Simulation summary

- Cd4Zn3Se7 in R3m: PBEsol volume 25.6 Å3/atom
- Ga<sub>3</sub>P<sub>2</sub>Sb in Imm2, orthorhombic: PBEsol volume 22.5 Å3/atom
- KHTe in P2<sub>1</sub>/m, monoclinic: r2SCAN volume 30.6 Å3/atom
- Pt<sub>5</sub>Ag<sub>4</sub> in I4/mmm, tetragonal: PBEsol volume 15.6 Å3/atom
- Ti<sub>4</sub>AgZn in P4/mmm, tetragonal: HSE06 volume 16.6 Å3/atom
- elemental iron (Fe) in Fm-3m, cubic, at 5 GPa: vdW-DF2 (remark: doubtful) volume 10.7 Å3/atom; vs experimental value: Fe (Fm-3m) at ambient pressure: volume 11.58 Å³/atom (diffraction)
- GaGe2Sb in I-42d, at 1.5 GPa: MACE-MPA-0 (machine-learned potential) volume 25.9 Å3/atom
- BeHg3Te4 in P-43m: PBEsol volume 30.9 Å3/atom